Computed values

Task: estimate the HSE06 result for the HfGeO$_4$ (001) surface (No. 18) (11.0 Å thin film) (remark: doubtful: the cell's symmetry or starting geometry may have kept it from a lower structure).
Answer: E$_{surf}$ 2.93 J m⁻²

Task: estimate the HSE06 result for Y$_6$PdNi (No. 26).
Answer: calculated E$_{LUMO}$ − E$_{HOMO}$ 0.000 eV

Task: estimate the LDA result for gallium substituting for indium in Ir$_3$InAl$_2$ (No. 123) (1/4 substitution).
Answer: average DOS within approximately ±0.4 eV of the Fermi level 0.245 states/eV per atom

Task: estimate the PBEsol result for RhAu2Zn3 (P4/mmm).
Answer: average DOS within approximately ±0.4 eV of the Fermi level 0.272 states/eV per atom

Task: estimate the HSE06 result for YUO$_4$ (No. 141) (remark: doubtful).
Answer: average DOS within approximately ±0.4 eV of the Fermi level 0.002 states/eV per atom

Task: estimate the HSE06 result for WRh$_5$ (No. 38) (remark: doubtful: it includes the strain energy of another functional's geometry).
Answer: formation energy per atom -0.16 eV per atom

Q: What does PBEsol give for the neutral lithium vacancy (site 2 of 2) in Li$_2$MgIrO$_4$ (No. 10) (32-site supercell)?
A: The average DOS within approximately ±0.4 eV of the Fermi level is 0.453 states/eV per atom, the spin polarization ratio near the Fermi energy is -23.76 % and the highest spin magnetic moment among all atomic sites is 0.489 μB.

Q: What does r2SCAN+rVV10 give for D03 Fe$_3$Ge?
A: The average DOS within approximately ±0.4 eV of the Fermi level is 0.774 states/eV per atom, the spin polarization ratio near the Fermi energy is -49.19 % and the highest spin magnetic moment among all atomic sites is 2.680 μB.
Measurements on Fe3Ge (Pm-3m) find an ordered moment of 2.2 μB (for Fe, by magnetisation measurements).

Q: What does HSE06 give for the neutral antimony vacancy (site 3 of 4) in ordered In$_{0.8}$Al$_{0.2}$P$_{0.2}$Sb$_{0.8}$ (No. 160) (30-site supercell, all Δμ = 0 relative to the elemental phases) (remark: doubtful: it includes the strain energy of another functional's geometry)?
A: The formation energy E$_f$ is 2.49 eV.

Task: estimate the PBEsol result for ordered Ta$_{0.5}$Nb$_{1.5}$O$_5$ (No. 6).
Answer: calculated bandgap energy 2.59 eV

Q: What does HSE06 give for the (11-20) surface of SrPdSb (P63/mmc) (11.2 Å film)?
A: The vacuum work function is 4.07 eV.

Task: estimate the PBEsol result for the Ti$_2$VO$_4$ (100) surface (No. 43) (9.5 Å thin film).
Answer: E$_{surf}$ 1.36 J m⁻²

Q: What does TASK give for the (110) surface of CuGeNO (Pmc21) (8.4 Å film)?
A: The vacuum work function is 5.30 eV.

Q: What does PBEsol give for Ca2ZnNBi (P21/m)?
A: The average DOS within approximately ±0.4 eV of the Fermi level is 0.171 states/eV per atom, the G$_{Hill}$ is 29.34 GPa, the VRH-averaged elastic modulus E is 73.85 GPa, the Poisson's ratio ν$_H$ in the Hill approximation is 0.259, the speed of sound (longitudinal, polycrystalline) is 4.029 km/s and the S-wave velocity of the polycrystalline material is 2.299 km/s.

Task: estimate the SOGGA result for a (111)-oriented slab of Y$_2$FeGa$_6$ (slab thickness of about 15 Å, indexed in the ordered cell, Ga atoms nearest the surface replaced with Zn).
Answer: vacuum work function 3.64 eV

Q: What does r2SCAN give for the (11-20) surface of LiSrZnF6 (P312) (7.7 Å film)?
A: The E$_{surf}$ is 0.50 J m⁻².

Task: estimate the HSE06 result for Cd$_4$OS$_3$ (No. 31).
Answer: unit cell dimension a 8.061 Å, length of lattice vector b 6.983 Å, lattice constant c 6.527 Å, density 5.079 g/cm³, avg. NN distance r$_{NN}$ 2.340 Å and mean nearest-neighbour (NN) distance of sulfur for a coordination number of 4 2.550 Å

Task: estimate the r2SCAN result for bismuth substituting for antimony in Hf$_2$Sb (No. 139) (1/16 substitution).
Answer: average DOS within approximately ±0.4 eV of the Fermi level 0.669 states/eV per atom

Q: What does r2SCAN+SOC give for Sc substituting for Au in purple plague (AuAl2) (Fm-3m) (1 in 16) (remark: doubtful)?
A: The average DOS within approximately ±0.4 eV of the Fermi level is 0.277 states/eV per atom.

Q: What does HSE06 give for the Pd$_7$SnGe$_2$ (100) surface (No. 139) (4.0 Å thin film) (remark: doubtful: it includes the strain energy of another functional's geometry)?
A: The E$_{surf}$ is 1.25 J m⁻².

Q: What does LDA give for the Zn$_2$InAl$_2$ (100) surface (No. 139) (7.9 Å thin film)?
A: The vacuum work function is 4.57 eV.

Task: estimate the HSE12 result for the La$_4$InTe$_3$ (100) surface (No. 139) (9.6 Å thin film).
Answer: average DOS within approximately ±0.2 eV of the Fermi level 0.330 states/eV per atom

Task: estimate the PBEsol result for the MoIr$_2$ (001) surface (No. 141) (5.8 Å thin film).
Answer: E$_{surf}$ 3.80 J m⁻²

Task: estimate the vdW-DF result for the VMnCoSi (110) surface (No. 216) (4.0 Å thin film) (remark: doubtful).
Answer: net magnetization 0.19 Bohr magnetons per atom